Simulation summary

Pd6Si2Ge (P3), neutral Pd vacancy defect (VPd) (4-fold site), supercell size: 27 atoms | DFT (PBE) | DOS within ~0.4 eV of EF 0.232 states/eV per atom
Ni3Ga2Sn2 (C2/m), (001) surface, 4.9 Å film | DFT (PBE) | nearest-neighbor distance averaged over all atoms 2.473 Å | height difference between the highest and lowest nuclei in the film 3.471 Å | minimum distance between any two atoms 2.411 Å
CsCl-type thorium monoarsenide | r2SCAN+D4 | volume 24 Å3/atom [measured: ThAs (Fm-3m): volume = 26.62 Å³/atom (diffraction)]
Au4Ag (C2/m), (001) surface, 18.4 Å film | PBE+D3 | DOS within ~0.2 eV of EF 0.298 states/eV per atom
ordered TiW0.5Mo0.5Si2 (Pmm2), neutral Si vacancy defect (VSi) (next to 2 Mo, 6 Si, 2 Ti and 2 W), supercell size: 32 atoms | DFT (PBEsol) | mean radial shift ⟨Δr⟩ of the defect's first neighbours (negative if inward) -0.068 Å | max. displacement of host atoms 0.251 Å
Mg2SSe (C2/m), P substituting for S, under -2.4% of biaxial strain in the (11-20) plane ({110} on the underlying cubic axes), 1 in 9 | DFT-LDA (remark: doubtful: the moment doesn't fit the electron count, so bands are partly filled on this k-mesh) | total spin magnetic moment of the cell 0.696 μB | maximum site-projected spin moment 0.195 μB
YMnSi(100) (P4/nmm), 3.9 Å thick layer | DFT (PBEsol) | γ_surf 1.8 J/m2
orthorhombic TiNiSi(100), 9.2 Å thick layer | PET-OMat-S (machine-learned potential) | γ_surf 2.5 J/m2